K₂SrTa₂O₇ in I4/mmm, no. 139, under 6 GPa pressure by LDA → cell volume per atom 13 Å³ per atom; vs expt.: K2SrTa2O7 (I4/mmm) at ambient pressure: volume 14.42 Å³/atom (diffraction)
rutile WO2 in P42/mnm, -0.5% biaxial strain in the (100) plane by PBEsol → density of electronic states g(E) within roughly 0.2 eV on either side of the Fermi level 0.242 states/eV per atom, orientationally averaged unscreened plasma frequency 4.227 eV, direction-averaged ρλ 16.29 10⁻¹⁶ Ω m², E(ε) − E(0) 0.629 meV atom⁻¹, avg. in-plane stress (+ = tension) -1.890 GPa
B3 zinc oxide, +2.4% axial strain in the [001] direction by PBEsol → computed energy gap 0.5 eV; vs expt.: unstrained ZnO (zinc blende, F-43m): band gap 3.27 eV
PtSn₂ in I4/mcm, no. 140 by HSEsol+SOC → cell volume per atom 20 Å³ per atom; vs expt.: PtSn2 (Fm-3m): volume 22.19 Å³/atom (diffraction)
MgCd₃SeTeS₂ in Amm2, no. 38 by HSE06 → ρ 4.683 g/cm3, mean distance to the closest neighbouring atom 2.568 Å, unit cell dimension a 4.310 Å, cell length b 8.585 Å, lattice constant c 12.12 Å, avg. distance from Te to its 4 NNs 2.760 Å
Ni₂PdSe₄ in Cmmm, no. 65 by HISS → cell volume per atom 18 Å³ per atom
Cu2ZnSnSe3Te in Cm, +2.4% biaxial strain in the (001) plane by r²SCAN → cell volume per atom 25 Å³ per atom
Ba2IBr3 in P-4m2 by AFQMC → E_coh 4.003 eV atom⁻¹
HfCrSi2C4 in P3m1 by r²SCAN+SOC → total magnetic moment per atom 0.2 μ_B/atom
NbPt₄ in I4/m, no. 87 by PET-OMat-S (machine-learned potential) → B_0 245 GPa
Ta₂MoNi in P4/mmm, no. 123 by PET-OMat-S (machine-learned potential) → G_VRH 68.71 GPa, Young's modulus E in the Hill approximation 185.6 GPa, elastic constant C11 322.0 GPa, elastic constant C12 170.8 GPa, elastic constant C13 142.1 GPa, elastic constant C33 314.5 GPa
HfTiNbSn in P4mm, no. 99 by r²SCAN → basal-plane resistivity due to electron-phonon scattering at 300 K 32.88 μΩ cm, c-axis resistivity due to electron-phonon scattering at 300 K 40.63 μΩ cm, λ_e-ph 0.440, electron mean free path at 300 K 4.223 nm
ZnGa₂SnN₄ in Pmm2, no. 25 by r²SCAN → E_form -0.3 eV atom⁻¹
Zn3CdS4 in P-43m by HSE06 → computed smallest direct gap 2.959 eV; vs expt.: Cd0.25Zn0.75S (alloy, P63mc): band gap 3.2 eV (film, optical absorption)
Ni₃Co₄Ge₂ in P3̄m1, no. 164 by PET-OMat-S (machine-learned potential) → E_form -0.1 eV atom⁻¹
SrCaAu₂Ga₂ in P3̄m1, no. 164 by SevenNet-0 (machine-learned potential) (remark: without LO-TO splitting) → highest Γ-point phonon frequency 174 cm-1